aurostibite (gold diantimonide), at 8 GPa by DFT-PBE => electronic density of states near the Fermi level (within about 0.4 eV) 0.391 states/eV per atom
lithium (Li) (Fm-3m, #225) by DFT-r2SCAN => electronic density of states near the Fermi level (within about 0.4 eV) 0.441 states/eV per atom, direction-averaged Drude plasma frequency 6.907 eV, ρ × λ (directional average) 9.575 10⁻¹⁶ Ω m² [observed: Li (Im-3m): plasma energy 6.4 eV (by fitting optical data)]